Calculated properties

hybrid DFT (HSE06) run on NiCuSbS3 (P212121), -1% biaxial strain in the (001) plane finished: calculated bandgap = 1.4 eV
DFT-LDA run on VSnS3Se (Pm) (remark: doubtful: it includes the strain energy of another functional's geometry) finished: formation enthalpy = -0.6 eV per atom
MACE-MPA-0 (machine-learned potential) run on cubic ZrO2 (Fm-3m) finished: V/N = 11 Å^3/atom [experimental value: volume = 10.99 Å³/atom (diffraction)]
MACE-MPA-0 (machine-learned potential) run on L12 Fe3Al (Pm-3m) finished: Hill shear modulus = 43.42 GPa, polycrystalline Young's modulus (Hill) = 119.8 GPa, c11 = 172.8 GPa, c12 = 163.2 GPa, c44 = 122.7 GPa, VRH Poisson's ratio = 0.380 [experimental value: Fe3Al (D03, Fm-3m): Young's modulus = 141 GPa (298 K)]
hybrid DFT (HSE06) run on SnGe4Si7 (P3m1), +1.5% biaxial strain in the (0001) plane finished: calculated min. direct gap = 0.552 eV
r²SCAN-L run on SrY2S3 (strontium yttrium sulfide) (P-3m1), P3m1 order with 33% unlike pairs (remark: doubtful: it includes the strain energy of another functional's geometry) finished: formation enthalpy = -2.2 eV per atom
hybrid DFT (HSE06) run on CaGe2S3 (P-3m1) finished: calculated bandgap = 1.4 eV
DFT (r2SCAN) run on Cr-Co compound CrCo (Pm-3m), on the lattice of CrAl finished: net magnetization = 0.8 μ_B/atom
MEAM (force field) run on V2Pt3 (Immm) finished: V/N = 14 Å^3/atom
DFT (PBEsol) run on ZnCd3Ta2Pd18 (I4mm) finished: formation enthalpy = -0.4 eV per atom
r²SCAN+rVV10 run on VW3Se3Te5 (P3m1) finished: ρ_calc = 8.569 g/cm³, ⟨dNN⟩ = 2.626 Å, lattice constant a = 3.467 Å, unit cell dimension c = 27.51 Å, mean bond length between the W site and its 6 nearest neighbours = 2.665 Å
PET-OMat-S (machine-learned potential) run on ZnZr3C2 (zinc zirconium carbide) (P63/mmc) (remark: without LO-TO splitting) finished: top zone-centre optical mode = 565 1/cm
vdW-DF-cx run on C4H9Cl2F3O3PSeSb (P21/c) finished: calculated bandgap = 3.3 eV
DFT (r2SCAN) run on MgFePd6 (P4/mmm), -2% biaxial strain in the (001) plane finished: net magnetization = 0.6 μ_B/atom
DFT (r2SCAN) run on TaNbRu2Ni4 (Pmm2) finished: ρ_calc = 11.43 g/cm³, ⟨dNN⟩ = 2.582 Å, lattice constant a = 3.665 Å, b lattice parameter = 3.767 Å, unit cell dimension c = 7.482 Å, mean bond length between the Ni site and its 12 nearest neighbours = 2.623 Å
MS0 run on La-Y-Mn-Sn compound La2YMn4Sn4 (Immm) (remark: not the ground state) finished: calculated bandgap = 0.0 eV
hybrid DFT (HSE06) run on La3TiO4Cl5 (Pnma), -1% biaxial strain in the (100) plane finished: calculated min. direct gap = 5.168 eV, direction-averaged hole mass mh (harmonic mean) = 0.906 m₀, energy relative to the unstrained structure = 1.544 meV atom⁻¹, avg. in-plane stress (+ = tension) = -1.270 GPa
hybrid DFT (HSE06) run on YNaRbCsCl6 (F-43m), -2.4% biaxial strain in the (001) plane, other dimensions held finished: calculated min. direct gap = 6.506 eV
optB88-vdW run on ordered Hg0.2Mg0.8S (I-4) finished: calculated bandgap = 2.5 eV
DFT-LDA run on SiS2 (Pa-3) finished: formation enthalpy = -0.5 eV per atom [experimental value: SiS2 (Ibam): formation enthalpy = -250.6 kJ/mol, or -0.8658 eV/atom (298 K)]
DFT (r2SCAN) run on Co-Au-Ag-Sn compound CoAuAg4Sn6 (P-3m1) finished: V/N = 22 Å^3/atom
hybrid DFT (HSE06) run on chalcopyrite GaCuTe2, +1% uniaxial strain along [110], other dimensions held finished: ⟨dNN⟩ = 2.613 Å, d_min(Te–first shell) = 2.602 Å, longest Te bond length in the first coordination shell = 2.652 Å
DFT (PBEsol) run on RuTi4Al5 (P4/mmm) finished: lowest zone-centre optic mode frequency (negative when imaginary) = 81.65 1/cm
DFT-LDA run on Rh-Ni-Zn-Ga compound RhNiZnGa (F-43m), +3.6% biaxial strain in the (110) plane finished: V/N = 13 Å^3/atom